DFT results

At the BLYP level, tetragonal La5 S4 Tl1 in #87 (remark: doubtful: it includes the strain energy of another functional's geometry) shows a formation energy per atom of -1.8 eV atom⁻¹.

According to PET-OMat-S (machine-learned potential), chalcopyrite CuInS2 in I-42d has a formation energy per atom of -0.5 eV atom⁻¹. Measurements on it find a formation enthalpy of -221.7 kJ/mol.

At the HSE level, YO in R-3m (remark: doubtful: it includes the strain energy of another functional's geometry) shows a formation energy per atom of -3.0 eV atom⁻¹.

At the r²SCAN level, tetragonal In1 Pt8 in #139 shows a formation energy per atom of -0.2 eV atom⁻¹.